Simulation summary

HSE06 predicts that silver magnesium aluminum oxide (AgMg<sub>8</sub>Al<sub>15</sub>O<sub>32</sub>) (space group R-3m, rhombohedral) has a calculated bandgap energy of 2.40 eV.
r2SCAN gives the (103) surface of SrPd2Zn2 (space group I4/mmm) a WF of 3.63 eV.
r2SCAN+rVV10 gives FeAsTe (space group P21/c) a modulus of rigidity of 102 GPa and an elastic modulus (E) of 240 GPa.
r2SCAN predicts that the (010) face of zirconium tantalum carbide (ZrTa<sub>2</sub>C<sub>2</sub>) (space group Immm, orthorhombic) (remark: on (010), with the saddle 0.10 eV below the gas) has a r2SCAN H<sub>2</sub>(g) dissociative chemisorption barrier of 0 eV.
HSE06 predicts that titanium vanadium nitride (TiV<sub>2</sub>N) (space group P4/nmm, tetragonal) has a calculated bandgap energy of 0.00 eV.
r2SCAN gives gadolinium thorium telluride (GdThTe<sub>6</sub>) (space group Amm2, orthorhombic) an E<sub>form</sub> of -1.10 eV atom⁻¹.
r2SCAN predicts that alpha-CaAlF5 (space group C2/c) has a volume per atom of 13.1 Å3/atom. In experiments on it, the volume is 13.09 Å³/atom (diffraction).
RPBE predicts that the (121) surface of Sc3Ni4Si4 (space group Immm) has a H adsorption energy (RPBE) of -0.62 eV.
a search for surface states (r2SCAN) predicts that CdBeGe<sub>2</sub>P<sub>4</sub> (space group I-4, tetragonal) (face: (1 1 0)) has a calculated energy gap at the crystal face of 0.68 eV.
r2SCAN+U predicts that copper cadmium gallium oxide (Cu<sub>16</sub>Cd<sub>7</sub>GaO<sub>32</sub>) (space group I-4, tetragonal) has a density of 6.76 g cm⁻³, a signed distance to the hull of all other phases (positive above) of 33 meV/atom and a density of states at the Fermi level of 0.11 per eV per atom.
r2SCAN+rVV10 gives the (10-10) surface of LiBaP (space group P63/mmc) a valence band maximum below the vacuum level of 3.22 eV.
r2SCAN gives CoNiSi2 (space group P21/m) a bulk modulus K of 191 GPa.